r2SCAN predicts that a (11-20)-oriented surface of beta-CuSCN (P6_3mc) (CuSCN termination above CuSCN, from the bulk band edges) has an E_vac − E_VBM of 4.9 eV. Measurements on CuSCN (P63mc) find an ionisation energy of 5.67 eV (film, UPS). HSE06 predicts that a (001)-oriented surface of BaY2CuO5 (Pnma) (Ba termination above O, from the bulk band edges) has an E_vac − E_VBM of 4.8 eV. HSE06 gives a (01-18)-oriented surface of CdGaSbS (R3m) (CdS termination above GaSb, from the bulk band edges) an E_vac − E_VBM of 5.2 eV. HSE06 predicts that a (100)-oriented surface of Te2SeO7 (Pmn2_1) (O (out of TeO) termination above Te (out of TeO), O, SeO3, O, TeO, TeO and O, from the bulk band edges) has an E_vac − E_VBM of 7.6 eV. r2SCAN gives a (001)-oriented surface of BaBi2Ta2O9 (I4/mmm) (2 O termination above Ta, from the bulk band edges) an E_vac − E_VBM of 6.7 eV. r2SCAN+rVV10 gives the (10-1) surface of Ba2SrCaSe4 (P2/m) (ending in BaCaSe2 over Se, from the bulk band edges) an E_vac − E_VBM of 4.8 eV. HSE06 gives the (11-23) surface of SmFe3(BO3)4 (R32) (ending in half a plane of O over half a plane of Fe, B, 2 O, half a plane of O, O, half a plane of B, Fe, 2 O, 2 O, B (out of BO) and 2 Fe, from the bulk band edges) (remark: 4f levels left out) an E_vac − E_VBM of 7.9 eV. r2SCAN+rVV10 predicts that a (102)-oriented surface of diaboleite (Pb2Cu(OH)4Cl2) (2 H termination above Cl, from the bulk band edges) has an E_vac − E_VBM of 5.7 eV. r2SCAN gives the (10-10) surface of alpha-B2O3 (P3121) (ending in B over O (out of BO2) and O, from the bulk band edges) an E_vac − E_VBM of 8.8 eV. r2SCAN+U gives a (010)-oriented surface of BaVOF4 (Fdd2) (F termination above OF, from the bulk band edges) an E_vac − E_VBM of 5.4 eV. HSE06 gives a (100)-oriented surface of cubic double perovskite Sr2MgWO6 (Sr2O2 termination above MgWO4, from the bulk band edges) an E_vac − E_VBM of 5.6 eV. r2SCAN gives a (101)-oriented surface of MgZn2Se3 (Cc) (MgZn2Se3 termination above MgZn2Se3, from the bulk band edges) an E_vac − E_VBM of 6.1 eV.